| Formula | Symmetry | Case | Theory | Remark | Result | experimental value |
|---|---|---|---|---|---|---|
| HfRh₂Cu | P4/mmm | - | LAK | - | density of states N(E) averaged over approximately EF ± 0.2 eV 0.848 states/eV per atom; average vF 3.039 10⁵ m/s | - |
| C₂₀H₁₆Br₄FeS₈Se₈ | P-1 | -1% [010] uniaxial strain | HSE06+D3(BJ) | - | largest atomic spin magnetic moment 4.028 Bohr magnetons | - |
| Pd₃Al | Fm-3m | - | BLYP | - | density of states N(E) averaged over approximately EF ± 0.2 eV 0.368 states/eV per atom; average vF 6.621 10⁵ m/s | - |
| Sr₂Fe₂O₅ | Pbcm | uniaxial strain ∥ [010]: +1.6%, transverse dimensions constant | PBEsol | - | magnetic moment 0.91 Bohr magnetons per atom | - |
| coesite (SiO2) | C2/c | +0.8% biaxial strain in the (010) plane | HSE06 | - | theoretical bandgap energy 7.62 eV | unstrained SiO2 (phase not stated): band gap = 9.0 eV (300 K) |
| yttrium scandate | Pmn2₁ | - | r²SCAN | - | effective mass of electrons 0.73 mₑ | - |
| FeNi₂Al₃ | P4/mmm | - | r²SCAN | - | V/N 11.6 A^3/atom | - |
| In2Ga2Al3As7 | R3m | - | GFN1-xTB (tight binding) | - | V/N 23.3 A^3/atom | - |
| IrGe | P2₁3 | - | rev-vdW-DF2 | doubtful: it includes the strain energy of another functional's geometry | ΔEf -0.15 eV atom⁻¹ | IrGe (Pnma): formation enthalpy = -66.2 kJ/mol (by direct synthesis calorimetry) |
| Nb₄FeIr₃ | I4/mmm | - | r²SCAN | - | bulk elastic modulus 259 GPa | - |
| Co4Al3Ga | P4/mmm | at 10 GPa | HSEsol | - | V/N 10.5 A^3/atom | - |
| CaPb₄Se₅ | I4/m | - | HSE06 | - | V/N 28.9 A^3/atom | - |
| ordered Hf₀.₈Zr₀.₂Ag | P4/mmm | - | PBEsol | - | bulk elastic modulus 122 GPa | - |
| Nb3Co4Ag | P3m1 | - | PBEsol+DMFT | - | maximum dynamically screened moment of a d shell in the paramagnetic state 1.056 Bohr magnetons; largest instantaneous d-electron local moment 1.744 Bohr magnetons; quasi-particle mass in units of the bare band mass 2.002 | - |
| MnFe₃N₄ | P-43m | - | AM05 | - | density of states N(E) averaged over approximately EF ± 0.2 eV 0.952 states/eV per atom; spin polarisation in the vicinity of the Fermi level -4.75 %; largest atomic spin magnetic moment 0.184 Bohr magnetons | - |
| TaSn₂ | P6₂22 | - | HSE06 | - | ΔEf 0.06 eV atom⁻¹ | - |
| Rh₃Co₄Ni | Pm | - | SevenNet-l3i5 (machine-learned potential) | - | ΔEf 0.02 eV atom⁻¹ | - |
| YHfIr2 | P4/mmm | - | r²SCAN | - | V/N 18.6 A^3/atom | - |
| Ta₇Co₆ | R-3m | - | PBEsol | - | ΔEf -0.28 eV atom⁻¹ | - |
| Al₇P₂As₃Sb₂ | R3m | - | PET-OMat-S (machine-learned potential) | - | lowest zone-centre optic mode frequency (negative when imaginary) 35.50 cm-1 | - |
| Sn₃GeSi₁₀ | R3m | - | MS2 | doubtful: it includes the strain energy of another functional's geometry | ΔEf 0.14 eV atom⁻¹ | - |
| VAu | Pm-3m | - | r²SCAN | - | density 12.57 g/cm^3; average nearest-neighbor distance ⟨dNN⟩ 2.771 angstrom; length of lattice vector a 3.199 angstrom; shortest Au nearest-neighbor distance 2.771 angstrom | - |
| TiAg₃ | Fm-3m | - | LDA | - | density of states N(E) averaged over approximately EF ± 0.2 eV 0.822 states/eV per atom; average vF 3.268 10⁵ m/s | - |
| MgZnGaAl₂ | I4mm | - | PET-OMAD-S (machine-learned potential) | without LO-TO splitting | maximum zone-center phonon frequency (no LO-TO splitting) 309 cm-1 | - |